Simulation summary

orthorhombic Ag2PbSiSe4 (space group I222) by r2SCAN+rVV10 -> crystallographic density Dx 6.54 g/cc, energy above the convex hull of competing phases 25 meV/atom, energy of cohesion 3.53 eV/atom
rhombohedral cesium gold telluride (CsAu3Te2) (space group R3m) by HSE06 -> ΔHf -0.46 eV/atom
scheelite-type potassium perrhenate by HSE06 -> calculated VBM–CBM gap 5.88 eV
orthorhombic NaPN2 (space group Pna2_1) by r²SCAN -> mean atomic volume 10.8 Å3/atom; vs experiment: NaPN2 (I-42d): volume = 10.78 Å³/atom (diffraction)